First-principles data

Within PET-OMAD-S (machine-learned potential), ordered Hf$_{0.5}$Zr$_{0.5}$Mo$_{2}$N$_{3}$ (P312, #149) is found to have a C44 of 228.2 GPa, a Poisson's ratio (Voigt–Reuss–Hill average) of 0.256, an aggregate compressional wave velocity V$_{P}$ of 7.469 km s⁻¹, a transverse elastic wave velocity in the polycrystal of 4.277 km s⁻¹ and an elastic-constant Debye temperature T$_{D}$ of 647.5 K. Within LDA, W3Pt (Pm-3m) is found to have a C44 of 207.6 GPa, a Poisson's ratio (Voigt–Reuss–Hill average) of 0.323, an aggregate compressional wave velocity V$_{P}$ of 5.096 km s⁻¹, a transverse elastic wave velocity in the polycrystal of 2.607 km s⁻¹ and an elastic-constant Debye temperature T$_{D}$ of 351.6 K. SrAgAs (P6$_{3}$/mmc, #194) was studied in LDA, where its C44 equals 33.47 GPa, its Poisson's ratio (Voigt–Reuss–Hill average) equals 0.246, its aggregate compressional wave velocity V$_{P}$ equals 4.202 km s⁻¹, its transverse elastic wave velocity in the polycrystal equals 2.438 km s⁻¹ and its elastic-constant Debye temperature T$_{D}$ equals 282.1 K. Experimentally, SrAgAs (P63/mmc) has a Debye temperature of 220 K (single crystal, calorimetric, low-temperature Cp/T fit with T^3 and T^5 terms). Within CHGNet 0.3.0 (machine-learned potential), TaSbO$_{5}$ (I4mm, #107) is found to have a C44 of 18.46 GPa and a Poisson's ratio (Voigt–Reuss–Hill average) of 0.325.